First-principles data

Formula  Symmetry  Case  Method  Remark  Highest optical phonon frequency at Γ [cm^-1]  experimental value
In4AlPAs4  R3m  -2% uniaxial strain along [11-20]  HSE06  without LO-TO splitting  367  -
SrAgZnGa  R3m, No. 160  -  MACE-MPA-0 (machine-learned potential)  without LO-TO splitting  163  -
Ga3AlBi3N  Pmm2, No. 25  -  r2SCAN  without LO-TO splitting  642  -
Au3TaS4  P-43m, No. 215  -  LDA  without LO-TO splitting  377  -
SrZn2AlSi  Imm2, No. 44  -  PET-OMat-S (machine-learned potential)  without LO-TO splitting  318  -
CuHg2AlS4  I-42m, No. 121  -  r2SCAN  without LO-TO splitting  412  -
3R-LaCuO2  -  -  PBEsol  without LO-TO splitting  650  highest zone-centre phonon = 652 cm⁻¹ (3-layer polytype, powder, Raman)
Sr2ZnI6  C2/m, No. 12  -  rVV10  without LO-TO splitting  223  -
In2Ga4PAs5  Pmm2, No. 25  uniaxial strain ε = -1.2% along [001]  r2SCAN  without LO-TO splitting  360  -
Mg2Y3Sc  P4/mmm, No. 123  uniaxial strain ε = +1.5% along [100]  PBEsol  without LO-TO splitting  225  -
SrVF6  R-3m, No. 166  -  revPBE0  without LO-TO splitting  632  -
wurtzite InSb  P63mc, No. 186  uniaxial strain ε = -0.75% along [0001]  r2SCAN  doubtful: differences from other cells or methods may come from unequal k-meshes, smearings or other settings; without LO-TO splitting  176  unstrained InSb (F-43m): highest zone-centre phonon = 179.5 cm⁻¹ (300 K, THz-TDS and far-FTIR reflectivity)